DFT results

compound  space group  case  theory  result  experimental value
c-boron nitride  -  -  DFT (PBEsol)  hole conductivity effective mass (directional harmonic mean) 0.518 m0; VRH shear modulus G 388.5 GPa; E<sub>VRH</sub> 873.3 GPa; elastic constant C<sub>11</sub> 792.8 GPa; elastic constant C<sub>12</sub> 184.2 GPa; elastic constant C<sub>44</sub> 457.4 GPa  shear modulus = 399 GPa (zincblende, single crystal, Brillouin scattering), Young's modulus = 909 GPa (cubic, polycrystal, 298 K), C11 = 820 GPa (cubic (c-BN)), C12 = 190 GPa (cubic (c-BN)), C44 = 480 GPa
tetragonal rubidium azide (RbN<sub>3</sub>)  No. 123  -  DFT (LDA)  formation energy per atom -0.40 eV per atom  RbN3 (I4/mcm): formation enthalpy = -0.4184 kJ/mol (298 K, tabulated standard enthalpy of formation)
NbGa3  I4/mmm  -  PET-OMAD-S (machine-learned potential)  V/N 15.5 Å³ per atom  volume = 15.69 Å³/atom (diffraction)
cubic Ba<sub>3</sub>CdO<sub>4</sub>  No. 221  -  PET-OMAD-S (machine-learned potential)  V/N 19.2 Å³ per atom  -
magnesite (MgCO3)  R-3c  -  PET-MAD-S 1.6 (machine-learned potential)  lattice thermal conductivity (κ<sub>xx</sub> + κ<sub>yy</sub> + κ<sub>zz</sub>)/3 at 300 K 16.40 W/mK; basal-plane (⊥ c) lattice thermal conductivity at T = 300 K 16.10 W/mK; lattice thermal conductivity κ<sub>L</sub> along c at 300 K 17.00 W/mK; κ<sub>l</sub>,avg (300 K, no isotope scattering) 16.81 W/mK  thermal conductivity = 5.84 W/(m K) (magnesite, 293 K), thermal conductivity = 7.95 W/(m K) (polycrystal, 99% dense, 308 K, measured on a machined disk), thermal conductivity = 7.32 W/(m K) (polycrystal, 99% dense, 308 K, steady state)
fluorite-type AuIn<sub>2</sub>  -  uniaxially strained by +0.5% along [001]  DFT (r2SCAN)  DOS within ~0.2 eV of E<sub>F</sub> 0.329 states/eV per atom; average Fermi velocity 12.14 10⁵ m/s; total energy per atom referenced to zero strain -0.007 meV per atom; applied uniaxial stress (σ > 0 for tension) 0.110 GPa  -
α-cesium chloride  -  -  DFT (PBEsol)  computed minimum direct band gap 5.217 eV  band gap = 8.3 eV (CsCl type, mostly low-temperature values)
tetragonal Ti<sub>2</sub>CuGa  No. 123  -  DFT (PBEsol)  mass per unit volume 6.591 g/cm^3; mean distance to the closest neighbouring atom 2.681 Å; unit cell dimension a 2.796 Å; lattice constant c 7.380 Å; mean distance d<sub>avg</sub> of the 12 nearest atoms from the Ga site 2.766 Å  -
NbIr  Pmma  on the lattice of WIr  DFT (PBEsol)  mean distance to the closest neighbouring atom 2.685 Å; mean distance d<sub>avg</sub> of the 12 nearest atoms from the Nb site 2.755 Å  -
CdZnSeTe  R3m  -  PET-OMAD-S (machine-learned potential)  elastic constant C<sub>44</sub> 16.40 GPa; ν<sub>H</sub> 0.331; longitudinal sound speed in the polycrystalline material 3.549 km/s; shear sound speed (polycrystalline) 1.784 km/s; elastic-constant Debye temperature T<sub>D</sub> 195.9 K  -
tetragonal Zr<sub>2</sub>Ni  No. 140  -  DFT (r2SCAN)  DOS within ~0.2 eV of E<sub>F</sub> 0.938 states/eV per atom  -
alpha-germanium telluride  -  uniaxially strained by -1% along [1-100]  PBEsol0  computed band gap E<sub>g</sub> 1.22 eV  unstrained GeTe (R3m): optical gap = 0.8 eV (crystalline, approximate absorption edge, probably Burstein-shifted above the true gap)